Computed values

| Formula | Symmetry | System | measured | Theory | Remark | Result |
|---|---|---|---|---|---|---|
| monoclinic LuH2O2Cl(0 1 0) surface | #11 | slab thickness = 3.5 Å | - | HSE06 | - | calculated Eg 5.97 eV |
| ScInS3 | Cmc21 | - | - | r2SCAN+D3(BJ) | - | cell volume per atom 23.2 Å3/atom |
| monoclinic In5AlAs6 | #6 | V_In^{0} defect (site 4 of 5), 24-atom cell, μi = μi(pure element) | - | r2SCAN+SOC | doubtful: it includes the strain energy of another functional's geometry | formation enthalpy 3.81 eV |
| Au2Rh2Ge2Se5S3 | Cm | - | - | HSE12s | doubtful: it includes the strain energy of another functional's geometry | enthalpy of mixing ΔH_mix from the Imma end members AuRhGeS4 and AuRhGeSe4 11.47 meV/atom |
| ScCuSe2 | C2/m | (100) surface, 12.5 Å film | - | PBEsol | - | valence band maximum below the vacuum level 4.83 eV |
| rhombohedral LiSn3BiTe5(11-20) surface | #160 | slab thickness = 6.6 Å | - | PBEsol | - | EA 4.27 eV |
| orthorhombic TlHgAsS3 | #64 | Au_Hg defect, 1 out of 4 | - | SevenNet-0 (machine-learned potential) | - | substitution energy E_sub 0.24 eV |
| monoclinic LaVO4 | - | Ru_V defect, 1 out of 4 | undoped LaVO4 (monoclinic monazite, P21/c): band gap = 3.5 eV (powder) | HSE06 | - | calculated largest energy gap near the Fermi level 2.092 eV; calculated ε(lowest unoccupied) − ε(highest occupied) 2.092 eV; net spin magnetic moment per cell 1 Bohr magnetons; maximum site-projected spin moment 0.530 Bohr magnetons |
| trigonal Zr3Rh2PdAl3 | #157 | Pt_Rh defect, 1 out of 6 | - | HSE12 | - | DOS within ~0.4 eV of EF 0.291 states/eV per atom |
| CaHfO3 | R-3 | - | - | r2SCAN+D3(BJ)-ATM | - | cell volume per atom 13.4 Å3/atom |
| trigonal TaTi2SnSe8 | #156 | - | - | r2SCAN+D3(BJ) | - | lattice constant a 3.605 Å; lattice parameter c 24.56 Å |
| hexagonal Y6NiSb2 | #189 | Ta_Y defect (11-fold site), 1 out of 18 | - | r²SCAN | - | DOS within ~0.4 eV of EF 0.685 states/eV per atom; spin polarisation in the vicinity of the Fermi level 16.34 %; maximum site-projected spin moment 0.862 Bohr magnetons |
| triclinic Cd5ZnSe5Te | #1 | - | - | evGW@r2SCAN | - | calculated largest energy gap near the Fermi level 1.446 eV; calculated ε(lowest unoccupied) − ε(highest occupied) 1.446 eV |
| La5Tl3 | C2/c | neutral La-on-Tl antisite (next to 8 La and 2 Tl), 32-atom cell | - | HSE06 | - | DOS within ~0.4 eV of EF 0.764 states/eV per atom |
| rhombohedral La4O | #166 | Y_La defect (12-fold site), 1 out of 28 | - | SOGGA | - | DOS within ~0.4 eV of EF 1.033 states/eV per atom |
| triclinic Na4Li4HfSnO8 | #2 | - | - | HSE12 | - | absorption edge at α = 10 μm⁻¹ 5.843 eV; reflectance at 589 nm 6.462 %; index of refraction n for 589 nm light 1.682; extinction coefficient k at 589 nm 0.000; index of refraction n for 193 nm light 1.985; extinction coefficient k at 193 nm 0.265 |
| tetragonal LaY4Au5 | #123 | - | - | TM | - | calculated Eg 0.00 eV |
| monoclinic In4SnO8 | #12 | V_In^{0} defect (4-fold site), 26-atom simulation cell | - | r²SCAN | - | calculated largest energy gap near the Fermi level 0.647 eV; calculated ε(lowest unoccupied) − ε(highest occupied) 0.614 eV |
| hexagonal Ti4Ir3(0001) surface | #176 | slab thickness = 11.0 Å | - | PBEsol | - | DOS within ~0.2 eV of EF 1.004 states/eV per atom |
| monoclinic MgCd2ZnO4 | #12 | - | - | r2SCAN+rVV10 | - | CBM effective mass 0.20 m0 |
| ScZrN2 | P4/mmm | (110) surface, 9.0 Å film | - | HSE06 | - | calculated Eg 0.00 eV |
| monoclinic Zr3MoC2N2 | #8 | - | - | TM | doubtful: it includes the strain energy of another functional's geometry | E_form -1.15 eV per atom |
| rhombohedral Sr3NiIrO6 | #167 | Al_Ni defect, 1 out of 4 | - | HSEsol | - | calculated largest energy gap near the Fermi level 1.555 eV; calculated ε(lowest unoccupied) − ε(highest occupied) 0.403 eV; net spin magnetic moment per cell 9 Bohr magnetons; maximum site-projected spin moment 1.717 Bohr magnetons |
| rhombohedral MgB | #166 | V_B^{0} defect, 52-atom simulation cell | - | v2-sregTM | - | DOS within ~0.4 eV of EF 0.199 states/eV per atom |
| rhombohedral IrCo7Si8 | #146 | Fe_Co defect (site 3 of 3), 1 out of 14 | - | r²SCAN | - | substitution energy E_sub 0.60 eV |
| orthorhombic Cd3ZnS2Se2 | #35 | Sb_Se defect, 1 out of 8 | - | AM05 | doubtful: the moment doesn't fit the electron count, so bands are partly filled on this k-mesh | calculated ε(lowest unoccupied) − ε(highest occupied) 0.000 eV |
| monoclinic ZrTaC(1 1 0) surface | #12 | slab thickness = 9.1 Å | - | SG4 | - | workfunction 2.87 eV |
| monoclinic CrHfCN | #8 | - | - | HSEsol | - | calculated largest energy gap near the Fermi level 0.458 eV; calculated ε(lowest unoccupied) − ε(highest occupied) 0.458 eV; maximum site-projected spin moment 2.502 Bohr magnetons |
| monoclinic AlSiSe | #12 | - | - | LDA | - | calculated Eg 1.04 eV |
| Ba2CaMoO6 | C2/m | - | - | r²SCAN | - | E_form -2.95 eV per atom |
| tetragonal Mg4Zr5 | #139 | - | - | EAM (force field) | - | lowest zone-centre optic mode frequency (negative when imaginary) 118.6 cm-1 |
| Ba4Mg4Ag4Al3Ga | R3m | - | - | PBEsol | - | E_form -0.18 eV per atom |